{"formula": "ZnPb2HfO5", "sg": "P3m1", "xc": "rev-vdW-DF2", "volume [Å³/atom]": 15.9}
{"formula": "CoPt2Ni2Si4", "sg": "P3m1", "case": "-1% uniaxial strain along [0001]", "xc": "PBEsol", "volume [Å³/atom]": 13.7}
{"formula": "Ba2CaTeO6", "sg": "Fm-3m", "case": "at 3 GPa", "xc": "MACE-MPA-0 (machine-learned potential)", "volume [Å³/atom]": 15.0}
{"formula": "MnFeCo3Ni3", "sg": "P4mm", "xc": "PET-OMat-S (machine-learned potential)", "volume [Å³/atom]": 11.1}
{"formula": "K5AuO2I2", "sg": "Pbam", "case": "at 4 GPa", "xc": "PBEsol", "volume [Å³/atom]": 23.9, "expt.": "K5AuO2I2 (Pbam) at ambient pressure: volume 27.84 Å³/atom (diffraction)"}
{"formula": "In3AlO6", "sg": "R3", "case": "R3 order with 50% unlike pairs", "xc": "MACE-MPA-0 (machine-learned potential)", "volume [Å³/atom]": 11.9}
{"formula": "Na3Li3Sb2", "sg": "P3m1", "xc": "PBE", "volume [Å³/atom]": 24.9}
{"formula": "YLuRu6C4", "sg": "P6/mmm", "case": "+2.25% biaxial strain in the (0001) plane", "xc": "SevenNet-l3i5 (machine-learned potential)", "volume [Å³/atom]": 12.9}